First-principles data

| Compound | Symmetry | System | Theory | Remark | Result | observed |
|---|---|---|---|---|---|---|
| FeNiB | Ima2, no. 46 | +1.2% equibiaxial strain in (001) | DFT-PBE | - | atomic volume 9.1 Å3/atom | - |
| VCoSi | F-43m, no. 216 | - | DFT (LDA) | - | atomic volume 12.6 Å3/atom | VCoSi (Pnma): volume 12.23 Å³/atom (293 K, diffraction) |
| tetragonal BaTiO3 | P4mm | +3% biaxial strain in the (100) plane, other dimensions held | SevenNet-0 (machine-learned potential) | - | elastic strain energy 16.40 meV atom⁻¹; average in-plane stress (tensile positive) 5.889 GPa | - |
| ordered Ru<sub>2</sub>Ge<sub>0.5</sub>Si<sub>0.5</sub> | P-6m2, no. 187 | - | DFT-PBEsol | - | net magnetization 0.17 μB/atom | - |
| triclinic AgSiF6 | P-1 | - | DFT-PBEsol | - | density of states within about 0.2 eV of the Fermi energy 0.674 states/eV per atom | - |
| Ge<sub>2</sub>Sb<sub>2</sub>S<sub>5</sub> | Cm, no. 8 | +2% equibiaxial strain in (001) | MACE-MPA-0 (machine-learned potential) | - | elastic strain energy -1.747 meV atom⁻¹; average in-plane stress (tensile positive) 0.454 GPa | - |
| CdBiO<sub>2</sub>Cl | P2<sub>1</sub>/m, no. 11 | ε_[001] = -0.5%, uniaxial | PBE+D3(BJ) | - | electron band mass 0.67 m₀ | - |
| ScIn<sub>2</sub>GaO<sub>6</sub> | R3, no. 146 | +3% equibiaxial strain in (0001), other strain components zero | DFT-PBE | doubtful | elastic strain energy 25.82 meV atom⁻¹ | - |
| HfN | P63/mmc | started as NiAs type | DFT-PBEsol | - | atomic volume 11.8 Å3/atom | HfN (Fm-3m): volume 11.53 Å³/atom (diffraction) |
| rutile MgF<sub>2</sub> | P4<sub>2</sub>/mnm, no. 136 | +0.8% equibiaxial strain in (001) | DFT-PBE | - | elastic strain energy 0.477 meV atom⁻¹; average in-plane stress (tensile positive) 1.364 GPa | - |
| monoclinic HfO<sub>2</sub> | - | - | DFT-PBEsol | - | electron band mass 1.41 m₀ | - |
| ordered GeS<sub>0.5</sub>Se<sub>0.5</sub> | - | nanosheet, uniaxial strain of +2% parallel to the shortest primitive vector | CHGNet 0.3.0 (machine-learned potential) | doubtful: it relaxed to a cell whose proportions differ from the given one's by over 8%; without LO-TO splitting | maximum zone-center phonon frequency (no LO-TO splitting) 227 cm-1 | - |
| AlGaO<sub>3</sub> | R3c, no. 161 | +3.6% equibiaxial strain in (0001), other strain components zero | DFT-r2SCAN | - | static dielectric constant κ 15.3 | - |
| Fe<sub>3</sub>Al | Fm-3m, no. 225 | - | DFT-PBEsol | - | lowest optical phonon frequency at Γ (imaginary shown as negative) 217.6 cm-1 | - |
| GeZrBi<sub>2</sub>Br<sub>2</sub> | - | nanosheet | DFT-PBEsol | doubtful | density of states within about 0.2 eV of the Fermi energy 0.517 states/eV per atom | - |
| 4H-ZnS | - | initialized in form 1 of P63mc | HSE06@PBE | - | calculated direct band gap 3.184 eV | band gap 3.85 eV (4H) |
| NbMoO<sub>5</sub> | Amm2, no. 38 | - | LAK | - | net magnetization 0.14 μB/atom | - |
| Na2Mn3VO8 | R-3m | at 4 GPa | DFT-PBEsol | - | lattice constant a 5.881 Å; cell length c 14.57 Å; crystal density 4.450 g cm⁻³; average nearest-neighbor distance 1.955 Å; d<sub>min</sub>(V–first shell) 1.957 Å; maximum first-shell bond length around vanadium 1.957 Å | - |
| ordered Zr<sub>0.5</sub>Ti<sub>1.5</sub>NbN<sub>3</sub> | P4/mmm, no. 123 | ε_[100] = +1.5%, uniaxial | DFT-r2SCAN | - | cell length c 13.03 Å; crystal density 6.654 g cm⁻³; average nearest-neighbor distance 2.119 Å; d<sub>min</sub>(Nb–first shell) 2.127 Å; maximum first-shell bond length around niobium 2.326 Å; average strain perpendicular to the loading direction -0.401 % | - |
| SrBaDySbO<sub>6</sub> | F-43m, no. 216 | - | DFT-r2SCAN | - | calculated bandgap energy 0.00 eV | - |
| AuBr | P4<sub>2</sub>/ncm, no. 138 | ε_[100] = -4.5%, uniaxial | r2SCAN+D4 | - | atomic volume 27.6 Å3/atom | unstrained AuBr (P42/ncm): volume 28.02 Å³/atom (diffraction) |
| Sb2SeTe2 | - | sheet, +0.75% uniaxial strain along a shortest lattice vector | SevenNet-0 (machine-learned potential) | - | elastic strain energy 0.149 meV atom⁻¹; σ<sub>2D</sub> (uniaxial, tensile positive) 0.218 N/m | - |
| ordered Ge<sub>0.25</sub>Si<sub>0.75</sub>C | Pmm2, no. 25 | -1% equibiaxial strain in (001) | GFN1-xTB (tight binding) | doubtful: it relaxed to a cell whose proportions differ from the given one's by over 8% | atomic volume 12.0 Å3/atom | - |
| HfVTi<sub>2</sub>O<sub>8</sub> | Cmm2, no. 35 | - | SCAN | - | net magnetization 0.08 μB/atom | - |